DFT results

Calculations on BaCaPd8B2 (P6/mmm) with r²SCAN yield a reflectance (450 nm) of 50 %, a reflectance (550 nm) of 52 %, a reflectance (633 nm) of 49 % and a reflectance (650 nm) of 49 %.
With r²SCAN+U, we obtain for MnCrF4 (P21/c) a quadrupole coupling size (Cr) of 17.2 MHz and a highest NQR line (Cr) of 8.58 MHz.
With r²SCAN, we obtain for RaYbF5 (C2/c) a site moments (Yb) of 0.97 μB.
With r²SCAN, we obtain for Sn3AsP2 (I4/mmm) a bulk modulus of 78 GPa.
Calculations on Sc2Pd8Au (C2/m) with r²SCAN yield a unscreened plasma energy of free electrons of 4.25 eV, a least unscreened plasma energy over polarisations of 3.88 eV, a lowest plasmon of 8.62 eV, a plasmonic quality −ε1/ε2 at 633 nm of 0.11, a sunlight absorbed by an opaque piece of 40 % and a daylight through a 10 nm film of 22 %.
With r²SCAN, we obtain for LaAg3Ti4O12 (Im-3) a field gradient Vzz (Ag) of 1.77 ×10²¹ V/m², a field gradient's asymmetry (Ag) of 0.79, a field gradient Vzz (La) of 0.00 ×10²¹ V/m², a field gradient Vzz (Ti) of -1.70 ×10²¹ V/m², a field gradient's asymmetry (Ti) of 0.00 and a quadrupole coupling size (Ti) of 10.2 MHz.
With r²SCAN, we obtain for W (tungsten) (Pm-3n) a plasma frequency of 4.34 eV, a rms Fermi velocity of 6.47 ×10⁵ m/s and a resistivity times mean free path of 17.3 ×10⁻¹⁶ Ω m². When W (Im-3m) is measured, the plasma energy is 6.2 eV (295 K, Drude fit) and the product of resistivity and mean free path is 10.1 10⁻¹⁶ Ω m² (film, by Fuchs' model, Fuchs-Sondheimer fit of resistivity against thickness).
With r²SCAN, we obtain for Hf4Ir7Ge6 (Im-3m) an absorption of a small sphere in water (400 to 700 nm) of 6.6 μm²/μm³ and an absorption of a small sphere in water (700 to 1350 nm) of 2.1 μm²/μm³.